Simulation summary

LiNaNbO6Ta in R3
functional: PBEsol
calculated E_gap: 3.17 eV

CNNaO in R3m
functional: PBE0
calculated E_gap: 6.60 eV

Cs3ZnBr5 (cesium zinc bromide) in I4/mcm, -3% biaxial strain in the (001) plane
functional: LDA
calculated E_gap: 3.48 eV

CdAs (cadmium arsenide) in F-43m
functional: PBE
calculated E_gap: 0.00 eV

cubic silicon nitride, +1% biaxial strain in the (001) plane
functional: HSE06@PBE
calculated E_gap: 4.46 eV
lab value: unstrained Si3N4 (γ, spinel, Fd-3m): band gap = 5.05 eV

rock-salt calcium telluride, at 0.5 GPa
functional: GW (G0W0 from PBE)
calculated E_gap: 2.90 eV
lab value: CaTe (Fm-3m) at ambient pressure: optical gap = 4.1 eV

H12N6NiO4 in C2/m, +3.6% uniaxial strain along [010]
functional: HSE03
calculated E_gap: 3.09 eV

RbAuC2N2 in R-3, -1.6% biaxial strain in the (0001) plane
functional: PBE
calculated E_gap: 3.27 eV

BiNbSe4 (bismuth niobium selenide), free-standing 2D crystal, +1.5% uniaxial strain in its plane, at right angles to a shortest lattice vector, other dimensions held
functional: PBEsol
calculated E_gap: 0.00 eV

Y2MnCoO6 in P-6m2
functional: HSE06
remark: not the ground state
calculated E_gap: 0.00 eV

KInTe2 (potassium indium telluride) in I4/mcm, +3% biaxial strain in the (110) plane
functional: HSE06@PBE
calculated E_gap: 1.67 eV

sulfur trioxide in R-3c
functional: optB88-vdW
calculated E_gap: 1.41 eV